First-principles data

## WZ InP, -1.5% equibiaxial strain in (10-10)
HSE06 results
calculated smallest direct gap: 1.531 eV
measured: InP (P63mc): band gap 1.42 eV (nanostructure, 300 K, photoluminescence)